Simulation summary

- bcc F6S in Im-3m, under 4 GPa: DFT-LDA min. optical phonon freq. at Γ (imag. as negative) -87.65 cm-1
- cubic In2PdPt in Fm-3m, using the PdNiIn2 cell parameters: HSE12s calculated electronic band gap 0.00 eV
- rhombohedral GaPSi in R3m: DFT (r2SCAN) D_calc 3.534 g/cm^3, nearest-neighbor distance averaged over all atoms 2.325 Å, length of lattice vector a 3.839 Å, c 28.45 Å, average of the 4 shortest interatomic distances from the Ga site 2.371 Å
- trigonal IMgO6Tl in P312: r2SCAN+rVV10 (remark: doubtful) hole conductivity effective mass (directional harmonic mean) 3.483 mₑ
- tetragonal CoNbSi2 in P4/nmm: hybrid DFT (HSE06) average volume per atom 13.5 Å3/atom
- cubic AgLi2Sn in F-43m: optB88-vdW average volume per atom 18.1 Å3/atom [measured: volume 17.58 Å³/atom (diffraction)]
- monoclinic Cu2S3Si in Cc: MACE-MPA-0 (machine-learned potential) min. optical phonon freq. at Γ (imag. as negative) 59.44 cm-1
- trigonal CGe4Sn3 in P3m1, under 6 GPa: DFT (r2SCAN) average volume per atom 22.2 Å3/atom
- tetragonal FeGeK2Te4 in I-42m, -1% uniaxial strain parallel to [001]: hybrid DFT (HSE06) (remark: doubtful: the cell isn't fully relaxed) net spin moment 0.50 μ_B/atom
- CNb2Sb MAX phase: hybrid DFT (HSE06) (remark: doubtful: it includes the strain energy of another functional's geometry) heat of formation -0.54 eV atom⁻¹
- trigonal AsSbZn in P3m1: DFT (PBEsol) (remark: without LO-TO splitting) highest optical phonon frequency at Γ 153 cm-1
- orthorhombic AuCsMgTe2 in Cmme: RS-DDH calculated direct band gap 3.596 eV